At the DFT-PBEsol level, HfZrNbN3 (space group Imm2) shows a density of 9.988 g/cm³, a mean distance to the nearest neighbour of 2.213 Å, a lattice constant a of 3.163 Å, a lattice constant b of 4.461 Å, a lattice constant c of 9.536 Å and a mean distance from the Zr site to its 6 nearest neighbours of 2.256 Å. At the PBE0 level, rutile nickel difluoride (space group P4_2/mnm) shows a computed smallest direct gap of 6.757 eV and a largest spin moment on one atom of 1.781 μB. When it is measured, the band gap is 9.0 eV and the ordered moment is 2 μB (tetragonal, for Ni, 23 K). At the DFT-PBE level, a 2D slab of HfSeTe (+3.6% in-plane biaxial strain) shows an energy relative to the unstrained cell of 19.63 meV/atom and a mean in-plane stress, positive in tension of 2.010 N/m. According to PBE+D3(BJ), ordered MoS0.25Se1.75 (space group Cm) (biaxially strained by +0.8% in the (100) plane) has a hole mass (harmonic mean over directions) of 0.852 m_e, an energy relative to the unstrained cell of 1.588 meV/atom and a mean in-plane stress, positive in tension of 1.766 GPa. At the rVV10 level, NiRuSi4 (space group R-3m) (pressure: 2 GPa) shows a density of states within about 0.2 eV of the Fermi level of 0.342 states/eV per atom. At the DFT-r2SCAN level, TlBiSe2 (thallium bismuth selenide) (space group R-3m) (constrained to the TlBiS2 lattice) shows a lowest optical phonon at the zone centre (negative if imaginary) of 52.80 cm⁻¹. According to rSCAN, Ba2N (dibarium nitride) (space group R-3m) (remark: doubtful: it includes the strain energy of another functional's geometry) has a formation energy of -0.6 eV per atom. According to SevenNet-l3i5 (machine-learned potential), Ni3Ti4P8 (space group P-4m2) has a formation energy of -0.8 eV per atom. At the PET-MAD-S 1.6 (machine-learned potential) level, Ti2CaO5 (space group Pmmn) shows a volume of 13 Å³ per atom. According to rev-vdW-DF2, ordered PbSe0.5Te0.5 (space group Pmn2_1) has a mean electron effective mass of 0.14 electron masses. According to DFT-r2SCAN, HfZr5N6 (space group Pmmm) has a computed band gap of 0.0 eV. At the DFT (LDA) level, simple cubic bismuth (space group Pm-3m) shows a volume of 32 Å³ per atom. When Bi (R-3m) is measured, the volume is 34.99 Å³/atom (4 K, diffraction).